| Formula | Symmetry | System | experiment | Theory | Remark | Result |
|---|---|---|---|---|---|---|
| rutile TiO$_2$ with 2 Ti replaced by La and 2 O by Cl in a supercell of 8 formula units | - | lowest in energy of the configurations sampled, zero-stress P1 structure, undistorted rutile axes a ≤ b, monodomain at 0 K with strain held fixed | - | r2SCAN+rVV10 with PBEsol's Born charges and ε∞ | this method missed its lab check; the rutile cell is probably only metastable; the rutile cell is partly reconstructed; a very soft mode makes the permittivity uncertain along one axis; undoped rutile TiO2 comes out much too soft | mean static permittivity 28.5; static permittivity along a 31.1; static permittivity along b 31.1; static permittivity along c 23.2 |
| a vacancy of Mo in free-standing monolayer MoSSe (Janus 2H) | - | - | - | HSE06 | a charge is only barely stable; such values missed their lab check | transition level above valence band (-1/-2) 2.05 eV; transition level below conduction band (-1/-2) 0.05 eV; transition level relative to the vacuum level (-1/-2) -4.02 eV |
| CH3NC(CH3)NCH2 adsorbed on Ru(0001) | - | - | - | rev-vdW-DF2 | - | zero-point energy change on adsorption 0.05 eV; net Bader charge on the adsorbate -0.54 e; work function change on adsorption (one adsorbate per 1.02 nm²) -1.32 eV; highest harmonic wavenumber of the adsorbate 3063 cm-1 |
| interstitial H in amorphous Ga-Zn oxide (Ga:Zn = 1:2) | - | charge -1, as a hydroxyl whose O is bonded to Ga at 1.86 Å, Zn at 2.17 Å, Zn at 2.28 Å, with the next O 1.63 Å from H | - | r²SCAN | a learned potential made the glass; this method's wavenumbers just missed their lab check | harmonic O-H stretch wavenumber 3136 cm-1; O-H bond length 0.993 Å; Bader charge of H 0.62 e |
| an extra Zn atom in hydrogenated amorphous silicon carbide (SiC:H) with 42% H | - | mean over cells' lowest sites | - | HSE06 on r2SCAN geometries | not checked against measurements; the glass is a bond-switching model; a charge between them is left out, as it didn't stay on the guest | transition level above valence band (+2/0) 0.47 eV |
| amorphous ternary oxide containing indium and gallium in a mole ratio of 3 to 1 | - | Ga atom (bonded to 4 O at 1.79 to 1.91 Å), melt-quench model no. 2, without defects | - | r²SCAN | such values missed their lab check; a learned potential made the glass | quadrupole coupling C_Q of ⁷¹Ga 15.5 MHz; field-gradient asymmetry η 0.28 |
| ScF$_3$(100) (5-fold-coordinated site) | - | reaction Sc* + 3 F* + Zn(C2H5)2(g) → Sc vacancy + ScF2(C2H5)(g) + ZnF(C2H5)(g) at a top Sc atom (originally bonded to 5 F), surface area of 1.62 nm² per cell | - | r2SCAN+rVV10 | this method missed its lab check on which materials etch; the vacancy's form may be peculiar to r2SCAN+rVV10 | overall reaction energy per atom removed 6.66 eV |
| initially bare Si0.5Ge0.5(100), with buckled dimers (p(2×2)), after adsorbing 3.3 HF per nm² | - | surface area of 1.23 nm² per cell | - | r2SCAN+rVV10 | one random arrangement of the alloy | mean Bader charge (added F bonded to 1 Si) -0.88 e; mean F-Si bond length (added F bonded to 1 Si) 1.609 Å |
| alpha-Al$_2$O$_3$ | #167 | F at an interstitial site (F$_{i}$) | - | HSE06 | a lower state may be missing; a charge may not be stable; the host's gap may be too narrow; this method missed its lab check | transition level above valence band (+2/+1) 0.90 eV; transition level below conduction band (+2/+1) 7.21 eV |
| gas-phase dissociative ionization e⁻ + SiEt4 → SiEt3⁺ + C2H5 + 2 e⁻ | - | - | - | r2SCAN-D4//ωB97X-D3(BJ) | not checked against measurements | thermochemical threshold energy at 0 K 9.47 eV |
| Au | Fm-3m | in tension along [111], other stresses relaxed | - | r²SCAN | - | lowest phonon frequency (over a small supercell's wavevectors without the translations, negative if imaginary, at 5% tensile strain) 1.03 THz |
| CrB-type MoB | - | - | a = 3.142, b = 8.496, c = 3.072 Å (on the paper's own axes) | RPBE | - | lattice constant a 3.1724 Å; lattice constant b 8.5602 Å; lattice constant c 3.1022 Å |
| Cu (fcc) sigma-9 (114)[1-10] symmetric tilt boundary containing Cl | - | solute coverage of one atom per 1.08 nm² | - | r²SCAN | only its sign was checked against measurements | Rice-Wang change in the work of separation per solute atom (negative if embrittling) (solute at its most stable site on either fracture surface) -3.46 eV; change in the work of separation per area (solute at its most stable site on either fracture surface) -0.51 J/m² |
| MoSi$_2$ | #139 | isolated 0.68 nm thick (110) slab, 3 atomic layers thick, top surface covered by an ordered fluorine overlayer at 5.6 atoms nm⁻² | - | PBEsol on rescaled r2SCAN geometries | - | density of states at the Fermi level (per atom of the conductor) 0.591 states/(eV atom) |
| Mo_6 on single-layer WSe$_2$ | - | unreacted with the surface | - | PBEsol | the same calculation in r2SCAN+rVV10 missed its lab check | energy of the heaped or upright form less the flat-lying form -2.49 eV |
| W(110) (clean surface) | - | reaction HfCp(NMe2)3 → C11H22HfN3* + H* (by C-H scission; HfCp(NMe2)3 = (cyclopentadienyl)tris(dimethylamido)hafnium) at a full inhibitor layer of ethanol (bound by EtOH → C2H5O* + ½ H2; 6.7 per nm²), A = 1.48 nm² per cell | - | optB88-vdW//r2SCAN+rVV10 | not checked against measurements; a product has no bond to the surface, and might desorb | reaction energy (from the separated reactants to the adsorbed products) 0.20 eV |